Simulation summary

compound	space group	system	theory	remark	top zone-centre optical mode [cm^-1]	experimental value
tungstia	Cmcm	under +4.5% shear between [001] and [100]	r²SCAN	without LO-TO splitting	1008	-
CsCl-type ruthenium monoaluminide	-	uniaxial strain ∥ [001]: -1.2%	SevenNet-l3i5 (machine-learned potential)	without LO-TO splitting	241	-
strontium zirconium lead oxide (Sr2ZrPbO6)	P4/mmm	-	WC	without LO-TO splitting	784	-
InAl2GaO6	R3	+2% biaxial strain in the (0001) plane	GGA-PBE	without LO-TO splitting	643	-
potassium magnesium arsenide (KMgAs)	P4/nmm	-	GGA-PBE	without LO-TO splitting	289	-
yttrium gallium aluminum nitride (Y4Ga3AlN8)	P3m1	-	PET-OMat-S (machine-learned potential)	without LO-TO splitting	707	-
SrMg2In	P4/mmm	-	PET-MAD-S 1.6 (machine-learned potential)	doubtful: it relaxed to a cell whose proportions differ from the given one's by over 8%; without LO-TO splitting	208	-
WLaMgKO6	F-43m	-	PET-OMAD-S+D3(BJ) (machine-learned potential)	without LO-TO splitting	873	-
potassium bismuth niobium oxide (K2BiNbO6)	Fm-3m	-	GGA-PBEsol	without LO-TO splitting	801	-
chromium aluminum tin carbide (Cr4AlSnC2)	P-6m2	-	PET-OMat-S (machine-learned potential)	without LO-TO splitting	636	-
intermetallic LiPdGa2	Fm-3m	biaxially strained by +2.4% in the (001) plane, cell otherwise fixed	GGA-PBEsol	without LO-TO splitting	343	-
intermetallic SrCaMn2Bi4	P4mm	-	PET-OMat-S (machine-learned potential)	not the ground state; without LO-TO splitting	170	-
Sn7C	P-43m	-3% biaxial strain in the (001) plane	GGA-PBE	without LO-TO splitting	426	-
zirconium disulphide	-	two-dimensional (2D) nanosheet, uniaxial Δa/a_0 = -0.75%, with a the shortest lattice vector	GFN1-xTB (tight binding)	without LO-TO splitting	285	-
tin germanide (SnGe)	Pmma	under +2.25% shear between [100] and [010]	PET-OMAD-S (machine-learned potential)	without LO-TO splitting	233	-
α-ZrNCl	Pmmn	-	PBE+D3(BJ)	without LO-TO splitting	646	ZrNCl (R-3m): highest zone-centre phonon 605 cm⁻¹ (Raman scattering)
zinc-blende SiGe	F-43m	-1.2% biaxial strain in the (110) plane	GFN1-xTB (tight binding)	without LO-TO splitting	347	Si0.5Ge0.5 (diamond-type random alloy, Fd-3m): highest zone-centre phonon 490 cm⁻¹ (film, 300 K, Raman scattering)
L10 GaTi	-	uniaxial strain ∥ [001]: -2.4%	MACE-MPA-0 (machine-learned potential)	without LO-TO splitting	253	-
cadmium zinc oxide (CdZnO2)	R3m	-	GGA-PBEsol	without LO-TO splitting	540	-
tungsten monophosphide	P-6m2	+1.5% isotropic strain within the (0001) plane	PET-OMat-S (machine-learned potential)	without LO-TO splitting	383	-
IrCo3Si4	R3	-	SevenNet-0 (machine-learned potential)	without LO-TO splitting	400	-
Fe2CTe	Pmc21	-	PET-OMat-S (machine-learned potential)	without LO-TO splitting	585	-
alpha-quartz silicon(IV) oxide	P3121	biaxially strained by +2.4% in the (0001) plane, cell otherwise fixed	GGA-PBEsol	without LO-TO splitting	1150	unstrained SiO2 (P3221): highest zone-centre phonon 1157 cm⁻¹ (1.5 K, infrared reflectivity fit)
anatase (titanium(IV) oxide)	-	-	GGA-PBEsol	without LO-TO splitting	618	highest zone-centre phonon 639 cm⁻¹ (anatase, powder, Raman)